Task: estimate the HSE06 hybrid DFT result for a sheet of In2O (two layers, turned 180°, In over a deeper In).
Answer: calculated band gap 0.0 eV

Q: What does HSE06 hybrid DFT give for tetragonal intermetallic Ti₂Au (#139)?
A: The calculated band gap is 0.0 eV.

Q: What does HSE06 hybrid DFT give for monoclinic magnesium lead tin sulfide (MgPb₂SnS₄) (#12)?
A: The calculated band gap is 0.9 eV.

Q: What does r²SCAN+D3(BJ)+SOC give for trigonal PdTeSe (#164) (superlattice with 4/4 periodicity)?
A: The calculated band gap is 0.0 eV.

Q: What does HSE12 give for hexagonal titanium molybdenum magnesium carbide (TiMoMgC) (#186)?
A: The calculated band gap is 0.0 eV.

Task: estimate the HSE06 hybrid DFT result for alpha-cristobalite SiO₂.
Answer: calculated band gap 7.4 eV
In the lab, SiO2 (phase not stated) shows a band gap of 9.0 eV (300 K).

Task: estimate the HSE06+D3(BJ) result for trigonal vanadium sulfide (VS₂) (#164).
Answer: calculated band gap 0.0 eV

Task: estimate the HSE06 hybrid DFT result for Sc8FeRuCo2 (P21212) (2 + 2 superlattice).
Answer: calculated band gap 0.0 eV

Q: What does r2SCAN meta-GGA give for fluorite-type SnO2 (Fm-3m)?
A: The calculated band gap is 0.8 eV.
Experimentally, SnO2 (P42/mnm) has a band gap of 3.6 eV (300 K, optical).

Q: What does HSE06 hybrid DFT give for rhombohedral Sn₄SSeTe₂ (#166)?
A: The calculated band gap is 0.0 eV.

Q: What does PBEsol+DMFT give for tetragonal MnCu₂Ag₂ZnAl₂ (#123) (superlattice with 2/2 periodicity)?
A: The calculated band gap is 0.0 eV.

Q: What does AM05 give for tetragonal intermetallic Fe₂Co₄AlGa (#123) (superlattice with 1/1 periodicity)?
A: The calculated band gap is 0.0 eV.

Task: estimate the LAK result for orthorhombic intermetallic Ag₃Au₃Sn₂ (#25) (superlattice with 1/1 periodicity).
Answer: calculated band gap 0.0 eV

Q: What does HSE06 hybrid DFT give for triclinic Pt₃PdCoNiSi₃Ge₃ (#1) (superlattice with 2/2 periodicity)?
A: The calculated band gap is 0.0 eV.

Task: estimate the r²SCAN0 result for orthorhombic Tl₂K₂SeS (#26) (superlattice with 1/1 periodicity).
Answer: calculated band gap 2.7 eV

Task: estimate the evGW0@r²SCAN result for BaSrO4 (C2/m) (1 + 1 superlattice) (remark: doubtful: the cells may differ in a second way, such as a distortion that only some of them made, so their differences needn't come from the stated change).
Answer: calculated band gap 4.6 eV

Q: What does HSE06 hybrid DFT give for wurtzite CdS (P63mc)?
A: The calculated band gap is 2.2 eV.
In experiments on CdS (P63mc), the band gap is 2.5 eV (wurtzite, bulk).

Q: What does HSE06 hybrid DFT give for tetragonal BaSrSe₄Te₂ (#81) (superlattice with 1/1 periodicity)?
A: The calculated band gap is 1.8 eV.

Task: estimate the HSE06 hybrid DFT result for BaMgBiH (P4/nmm).
Answer: calculated band gap 1.2 eV

Q: What does r2SCAN meta-GGA give for monoclinic Pb₃SnSeSTe₂ (#6) (superlattice with 2/2 periodicity) (remark: doubtful: the cells may differ in a second way, such as a distortion that only some of them made, so their differences needn't come from the stated change)?
A: The calculated band gap is 0.7 eV.

Q: What does DFT (PBEsol) give for K2InCuCl6 (Fm-3m)?
A: The calculated band gap is 0.0 eV.

Q: What does OFR2 give for ZrTiTe4 (C2/m)?
A: The calculated band gap is 0.0 eV.

Q: What does r2SCAN meta-GGA give for orthorhombic MgLa₂CN (#65) (superlattice with 1/1 periodicity)?
A: The calculated band gap is 0.0 eV.

Q: What does r²SCANh give for orthorhombic lead sulfide (PbS₂) (#58)?
A: The calculated band gap is 1.3 eV.